Calculated properties

crystal, space group, system, experimental value, theory, remark, result
MnNd2O6Pd, "P21/c, no. 14", temperature: 300, -, "Boltzmann equation in PET-OMat, on a structure that the potential relaxed and DFT didn't", without scattering by spins, "average lattice thermal conductivity at room temperature from the Boltzmann transport equation with a machine-learned potential 3.79 W/mK; largest eigenvalue of the κ_l tensor at room temperature (MLIP + BTE) 3.89 W/mK; LTC in the most thermally resistive direction at room temperature from the phonon Boltzmann equation with MLIP force constants 3.66 W/mK; ratio of κ_L along the most conductive direction to that along the least conductive at room temperature (Boltzmann transport, ML interatomic potential) 1.06; direction-averaged LTC in the isotopically pure limit at room temperature (MLP-based phonon BTE) 3.82 W/mK; lattice thermal conductivity along the a axis at room temperature from the Boltzmann transport equation with a machine learning interatomic potential 3.87 W/mK"
Br2PRh, "P3m1, no. 156", -, -, HSE06+D3, -, cell volume per atom 21.1 A^3/atom
ScGaO3, R-3, -, -, a fit to the RPA's screening (on r2SCAN's bands), -, inverse screening length 1.48 Å⁻¹
Si4Y2Zr3, "P21/c, no. 14", (11-3)-oriented surface, -, r²SCAN, -, work function 3.49 eV
NbW7, "P4/mmm, no. 123", -, -, r²SCAN, -, net spin moment 0.00 Bohr magnetons per atom
Mo, -, (321)-oriented surface, "Mo (bcc, Im-3m): mean surface energy 2.2 J/m²", r²SCAN, -, specific surface energy 3.22 J m⁻²
O5SrTi2, "Cmcm, no. 63", -, O5SrTi2 (Cmm2): volume 24.65 Å³/atom (diffraction), r²SCAN, -, cell volume per atom 12.2 A^3/atom
BaLa2O2, P-3m1, (12-32) surface, -, r²SCAN, perhaps lowered by a distortion, specific surface energy 0.52 J m⁻²